Computed values

Task: estimate the DFT-r2SCAN result for Mn<sub>2</sub>Co<sub>4</sub>GaP (manganese cobalt gallium phosphide) in P4/mmm, tetragonal.
Answer: average volume per atom 11 Å³/atom

Q: What does r2SCAN+rVV10 give for HeLiBr in P6<sub>3</sub>mc, hexagonal?
A: The theoretical minimum direct band gap is 6.90 eV.

Task: estimate the DFT-r2SCAN result for SrCaAu2Si2 in P-6m2.
Answer: ΔH<sub>f</sub> -0.7 eV atom⁻¹

Q: What does r2SCAN+U give for K4MgCr2F11 in P4/mmm?
A: The ΔH<sub>f</sub> is -3.2 eV atom⁻¹.

Q: What does r2SCAN+U give for AgUF<sub>6</sub> (silver uranium fluoride) in P4<sub>2</sub>/mcm, tetragonal?
A: The ΔH<sub>f</sub> is -3.1 eV atom⁻¹.

Q: What does DFT-r2SCAN give for CrMnSb (chromium manganese antimonide) in P4<sub>2</sub>/mmc, tetragonal?
A: The density is 5.83 g cm⁻³, the ΔE vs. competing phases is 147 meV atom⁻¹ and the cohesive energy per atom is 3.10 eV atom⁻¹.

Q: What does r2SCAN+rVV10 give for KCu<sub>2</sub>TaSe<sub>4</sub> (potassium copper tantalum selenide) in Ama2, orthorhombic?
A: The bulk elastic modulus is 27 GPa.

Q: What does DFT-r2SCAN give for Cr<sub>2</sub>BC in Cmcm, orthorhombic?
A: The bulk elastic modulus is 260 GPa.

Task: estimate the DFT-r2SCAN result for intermetallic YIrGa in Pnma, orthorhombic (without spin polarization).
Answer: density 10.24 g cm⁻³, cohesive energy per atom 5.63 eV atom⁻¹ and density of states at the Fermi level 0.67 per eV per atom

Task: estimate the DFT-PBE result for VPO4 in I-4.
Answer: density 2.31 g cm⁻³, ΔE vs. competing phases 45 meV atom⁻¹ and cohesive energy per atom 5.72 eV atom⁻¹

Q: What does DFT-PBE give for tetragonal TiBe<sub>12</sub>?
A: The ΔH<sub>f</sub> is -0.1 eV atom⁻¹.

Task: estimate the r2SCAN+rVV10 result for AgAlSi<sub>2</sub>As<sub>4</sub> in I-4, tetragonal.
Answer: ΔH<sub>f</sub> -0.2 eV atom⁻¹

Q: What does DFT-r2SCAN give for Co<sub>2</sub>Cr<sub>3</sub>RhS<sub>8</sub> (cobalt chromium rhodium sulfide) in R-3m, rhombohedral?
A: The theoretical energy band gap is 0.4 eV.

Task: estimate the DFT-HSE06 result for Ba<sub>2</sub>ZrTiS<sub>6</sub> (barium zirconium titanium sulfide) in P3m1, trigonal.
Answer: theoretical minimum direct band gap 0.44 eV

Q: What does r2SCAN+U give for LiCuMnO<sub>4</sub> (lithium copper manganese oxide) in Imma, orthorhombic?
A: The maximum magnetic moment on an individual atom is 2.65 Bohr magnetons, the saturation magnetization is 0.17 T and the energy gain of the FM state over the most stable alternative spin configuration is -69 meV per magnetic atom.

Task: estimate the DFT-r2SCAN result for intermetallic HfCoGa in P-62m, hexagonal.
Answer: bulk elastic modulus 156 GPa

Q: What does diffusion Monte Carlo on cohesion (with LDA's fixed nodes, against r2SCAN+rVV10) give for anti-Ruddlesden-Popper Ca<sub>4</sub>Sb<sub>2</sub>O?
A: The DMC correction to E<sub>coh</sub> is -0.36 eV atom⁻¹.

Q: What does DFT-HSE06 give for RbBiO<sub>2</sub> (rubidium bismuth oxide) in R-3m, rhombohedral?
A: The theoretical energy band gap is 1.7 eV.

Task: estimate the a Pourbaix diagram (r2SCAN+rVV10, with tabulated energies of ions and oxides) result for BaCdO2 in Pnma.
Answer: maximum fraction of atoms other than O and H dissolved or released as gas at pH 7 between −0.7 and 0.7 V 100 %, PBR based on oxygen-containing solid products at the largest decomposition driving force (pH 7, −0.7 to 0.7 V) 0.0 and maximum aqueous decomposition free energy ΔG<sub>pbx</sub> between −0.7 and 0.7 V at pH 7 0.93 eV atom⁻¹

Task: estimate the PBE+U result for MnSnO<sub>4</sub> (manganese tin oxide) in P2/c, monoclinic.
Answer: ΔH<sub>f</sub> -1.8 eV atom⁻¹

Q: What does the RPA on formation and cohesion (on PBE's orbitals) give for CsK<sub>2</sub>Sb (cesium potassium antimonide) in Fm-3m, cubic?
A: The random-phase-approximation (RPA) formation energy is -0.53 eV atom⁻¹ and the E<sub>coh</sub> (RPA) is 1.79 eV atom⁻¹.

Q: What does DFT-HSE06 give for RbBaCuC<sub>4</sub> (rubidium barium copper carbide) in I4mm, tetragonal?
A: The net spin moment is 0.0 μ_B/atom.

Q: What does DFT-r2SCAN give for Li2MnH4 in I4/mmm?
A: The net spin moment is 0.0 μ_B/atom.

Task: estimate the DFT-r2SCAN result for CdFeF5 in C2/c.
Answer: net spin moment 0.0 μ_B/atom